Computed values

As measured, unstrained TiO2 (anatase, I41/amd) has a smallest direct gap of 3.5 eV. According to PBEsol, TiO2 (Pnma) (+0.75% shear strain between [100] and [010]) has a theoretical minimum direct energy gap of 3.283 eV.

According to PBE0@PBE, CdAl4O7 (C2/c) (+1.2% uniaxial strain along [100]) has a theoretical minimum direct energy gap of 5.611 eV.

According to HSE06@PBE, cubic Sr$_2$ZnMoO$_6$ (-1% biaxial strain in the (110) plane) has a theoretical minimum direct energy gap of 4.108 eV.

At the HSE06@PBE level, GaBAs$_2$ (P$\bar{4}$m2) shows a theoretical minimum direct energy gap of 1.386 eV.

As measured, InGaO3 (C2/m) has a band gap of 3.3 eV (β-Ga2O3 type, approximate). According to PBEsol, monoclinic InGaO$_3$ has a theoretical minimum direct energy gap of 1.643 eV.

At the PBE level, ordered SnZr$_{0.5}$Ti$_{0.5}$O$_3$ (Pmm2) shows a theoretical minimum direct energy gap of 2.209 eV.

In the lab, unstrained LaNbO4 (monoclinic fergusonite, C2/c) shows a band gap of 4.35 eV (powder, UV-vis diffuse reflectance). At the r²SCAN level, LaNbO$_4$ (P2$_1$) (on the lattice of YNbO4) shows a theoretical minimum direct energy gap of 2.716 eV.

At the HSE06@PBE level, AlTaO$_4$ (C2/m) (-0.75% uniaxial strain along [010]) shows a theoretical minimum direct energy gap of 6.368 eV.

Experimentally, BaTiO3 (P4mm) has a smallest direct gap of 3.05 eV (298 K, optical absorption). According to PW91, orthorhombic perovskite BaTiO$_3$ has a theoretical minimum direct energy gap of 2.685 eV.

According to HSE06@PBE, a sheet of InGaTe2 has a theoretical minimum direct energy gap of 2.070 eV.

At the PBEsol level, ordered Si$_{0.5}$Ge$_{2.5}$N$_4$ (Pm) (+1.2% biaxial strain in the (001) plane) shows a theoretical minimum direct energy gap of 2.250 eV.

At the HSE06@PBE level, NaLi7O4 (Cm) (+1% biaxial strain in the (010) plane, other dimensions held) shows a theoretical minimum direct energy gap of 5.873 eV.